Computed values

| formula | space group | case | theory | remark | result | observed |
|---|---|---|---|---|---|---|
| Ga₃Pt₄La₂Si | C222, No. 21 | germanium-on-gallium substitution (Ge_Ga) (5-fold site), 1 out of 9 | r²SCAN | - | density of states within about 0.4 eV of the Fermi level 0.492 states/eV per atom | - |
| VWS₃Se | Imm2, No. 44 | - | rVV10 | - | density of states within about 0.4 eV of the Fermi level 0.234 states/eV per atom; spin polarisation near the Fermi level -27.87 %; largest spin moment on one atom 0.856 μB | - |
| Ti₃Zr₃SiAs₂ | P31m, No. 157 | - | DFT-LDA | - | density of states within about 0.4 eV of the Fermi level 0.605 states/eV per atom | - |
| α-MoB2 | P6/mmm | - | MS0 | - | density of states within about 0.4 eV of the Fermi level 0.476 states/eV per atom | - |
| full-Heusler AlFeCo₂ | - | - | HSE | - | density of states within about 0.4 eV of the Fermi level 0.420 states/eV per atom; spin polarisation near the Fermi level -38.32 %; largest spin moment on one atom 3.164 μB | CoFe0.5Al0.5 (Pm-3m): ordered moment = 2.68 μB (film, 10 nm, for Fe, 300 K, XMCD sum rules) |
| La2Au4GaGe3 | P-4m2 | Tl substituting for Ga, 1 in 4 | r2SCAN+SOC | - | density of states within about 0.4 eV of the Fermi level 0.352 states/eV per atom | - |
| Pd₃NiY₄Si₂ | Cm, No. 8 | - | GGA-PBEsol | - | density of states within about 0.4 eV of the Fermi level 0.655 states/eV per atom; energy of mixing from Y2Ni2Si and Y2Pd2Si in the Immm structure 3.038 meV/atom | - |
| A15 SnTa₃ | - | calcium-on-tin substitution (Ca_Sn), 1 out of 8 | GGA-PBEsol | - | density of states within about 0.4 eV of the Fermi level 0.949 states/eV per atom | - |
| MnRhSe₄ | P1̄, No. 2 | - | r2SCAN+rVV10 | - | density of states within about 0.4 eV of the Fermi level 0.449 states/eV per atom; spin polarisation near the Fermi level 10.34 %; largest spin moment on one atom 3.273 μB | - |
| Ti4MnRh3 | P4/mmm | Ir substituting for Rh (next to 1 Mn, 5 Rh and 8 Ti), 1 in 12 | GGA-PBEsol | doubtful: the cells may differ in a second way, such as a distortion that only some of them made, so their differences needn't come from the stated change | density of states within about 0.4 eV of the Fermi level 0.792 states/eV per atom | - |
| Al₂Ir₂Fe₂MnTi | P4̄m2, No. 115 | neutral iron on the aluminum site (Fe_Al) (site 2 of 2), 32-atom host supercell | GGA-PBEsol | - | density of states within about 0.4 eV of the Fermi level 0.545 states/eV per atom; spin polarisation near the Fermi level 66.58 %; net spin moment of the cell 17 μB; largest spin moment on one atom 2.886 μB | - |
| ZrMn₂CSi | Cmcm, No. 63 | titanium-on-manganese substitution (Ti_Mn), 1 out of 12 | GGA-PBEsol | - | density of states within about 0.4 eV of the Fermi level 0.696 states/eV per atom; spin polarisation near the Fermi level -2.21 %; net spin moment of the cell 9.066 μB; largest spin moment on one atom 0.989 μB | - |